Experiment gives unstrained Ag2O (Pn-3m) a highest zone-centre phonon of 540 cm⁻¹ (powder, 300 K, far-infrared absorption). We ran DFT-PBE on cuprite-type silver oxide (+1.2% shear strain between [001] and [110]) (remark: without LO-TO splitting) and found that its top optical phonon is 517 cm-1.